First-principles data

orthorhombic BeGePb2Te4 (space group Cmmm)
functional: PET-OMat-S (machine-learned potential)
modulus of rigidity (Hill average): 15.45 GPa
Hill-averaged Young's modulus: 39.91 GPa
ν (Hill average): 0.291
aggregate compressional wave velocity VP: 2.808 km/s
isotropic aggregate VS: 1.523 km/s
Debye temperature (elastic): 160.4 K

Lu5Se4P (space group I4/mmm)
functional: r2SCAN+D3(BJ)
DOS within ~0.2 eV of EF: 0.343 states/eV per atom

Ba2BiTaO6 (space group R-3)
functional: GGA-PBEsol
remark: doubtful
harmonic mean of the directional hole effective masses: 0.412 mₑ

orthorhombic HfO3Pb (space group Amm2)
functional: HSE
calculated lowest direct band-gap energy E_dir: 3.946 eV
observed: HfO3Pb (perovskite, Pbam): band gap = 3.4 eV (optical measurement)